Computed values

compound & space group & expt. & theory & remark & formation energy per atom [eV/atom] \\
\hline
Ti3SiO8 & Immm & - & r²SCAN & - & -3.20 \\
Hf2ZrC2N & C2/m & - & r²SCAN & - & -1.49 \\
CaAl2Si2 & P-3m1 & - & PBEsol+D3 & - & -0.33 \\
In4TeSSe2 & Cm & - & r2SCAN+D3(BJ) & doubtful: it includes the strain energy of another functional's geometry & -0.61 \\
HfZrMo2S8 & Pm & - & r2SCAN+D3(BJ) & - & -1.26 \\
Yb4SeS3 & Pm-3m & - & r2SCAN+rVV10 & doubtful: it includes the strain energy of another functional's geometry & -2.66 \\
B2 IrAl & - & formation enthalpy -185.5 kJ/mol (powder, direct synthesis calorimetry) & LDA & doubtful: it includes the strain energy of another functional's geometry & -0.96 \\
Li4TeSeO8 & Amm2 & - & SevenNet-0 (machine-learned potential) & - & -1.44 \\